{"compound": "Au2In3Sb", "space_group": "R3m", "method": "r2SCAN meta-GGA", "heat of formation [eV atom⁻¹]": -0.20}
{"compound": "MnP-type PW", "observed": "volume = 14.39 Å³/atom (diffraction)", "method": "r2SCAN meta-GGA", "mean atomic volume [Å3/atom]": 14.5}
{"compound": "V4WZr", "space_group": "F-43m", "system": "at a pressure of 9 GPa", "method": "HISS", "density of states within about 0.2 eV of the Fermi energy [states/eV per atom]": 0.914}
{"compound": "stannite Cu2ZnGeSe4", "space_group": "I-42m", "system": "+2% biaxial strain in the (001) plane, other dimensions held", "method": "r2SCAN meta-GGA", "strain energy Es [meV per atom]": 7.620, "average in-plane stress (tensile positive) [GPa]": 2.673}
{"compound": "Ga6P2As3Sb", "space_group": "P-4m2", "system": "+2% biaxial strain in the (001) plane", "method": "AK13", "calculated Eg [eV]": 1.17}
{"compound": "cubic Br3CaCs", "system": "uniaxially strained by +0.5% along [001]", "method": "AM05", "strain energy Es [meV per atom]": 0.106, "uniaxial stress (tension positive) [GPa]": 0.194}
{"compound": "IrPt2", "space_group": "P-3m1", "method": "HSE06 hybrid DFT", "density of states within about 0.2 eV of the Fermi energy [states/eV per atom]": 1.075, "average band velocity magnitude at EF [10⁵ m/s]": 4.874}
{"compound": "AlAsIn4P4", "space_group": "Imm2", "method": "r2SCAN meta-GGA", "mean atomic volume [Å3/atom]": 25.1}
{"compound": "Sc2SnP", "space_group": "Cmcm", "method": "mBEEF", "calculated Eg [eV]": 0.00}
{"compound": "Rb3RhH6", "space_group": "Fm-3m", "method": "PET-OMat-S (machine-learned potential)", "lowest q = 0 optical phonon frequency ν_opt (minus sign if imaginary) [1/cm]": 70.86}
{"compound": "CaF2-type CoSi2", "system": "+3% (110) biaxial strain", "observed": "unstrained CoSi2 (Fm-3m): volume = 12.87 Å³/atom (diffraction)", "method": "CHGNet 0.3.0 (machine-learned potential)", "mean atomic volume [Å3/atom]": 13.1}
{"compound": "CuRhTi", "space_group": "C2/c", "system": "+1.5% (010) biaxial strain", "method": "r2SCAN meta-GGA", "lattice parameter a [Å]": 4.794, "unit-cell parameter b [Å]": 7.787, "unit cell dimension c [Å]": 4.857, "density ρ [g/cm3]": 8.422, "mean nearest-neighbour (NN) spacing [Å]": 2.549, "minimum first-shell distance around Rh [Å]": 2.544}